compound  symmetry  system  method  remark  result  expt.
tetragonal Sr2RuSnO6  P4/mmm  -  r2SCAN+rVV10  -  electronic DOS in a window of about ±0.2 eV centered on the Fermi energy 0.189 states/eV per atom; degree of spin polarisation around E$_F$ -91.74 %; highest spin magnetic moment among all atomic sites 1.460 Bohr magnetons  -
SnSi$_5$C$_6$  P3m1  -  GGA-PBEsol  -  calculated energy band gap 0.62 eV  -
Mg2Zn3O5  R3m  at 3 GPa  LDA  -  electron effective mass 0.24 m₀  -
Co$_3$Fe  Pm$\bar{3}$m  -  EAM (force field)  without LO-TO splitting  highest phonon wavenumber at q = 0 (without LO–TO splitting) 309 1/cm  -
CuGaSSe  Cc  -  GGA-PBE  -  calculated energy band gap 0.30 eV  CuGaSSe (I-42d): band gap = 2.08 eV (experimental value quoted from Samanta)
ordered WSe$_{1.75}$S$_{0.25}$  Cm  +2.25% shear strain between [001] and [010]  PBE+D3(BJ)  -  hole effective mass m$_h$* harmonically averaged over directions 0.824 m₀; E$_{strain}$ 2.595 meV/atom; shear stress 1.889 GPa  -
SnTi$_2$HfO$_6$  P4/mmm  at 6 GPa  GGA-PBE  -  electronic DOS in a window of about ±0.2 eV centered on the Fermi energy 0.233 states/eV per atom  -
FeV$_3$O$_7$  R$\bar{3}$  -  PBE+U  -  a 7.824 angstrom; lattice parameter c 14.59 angstrom  -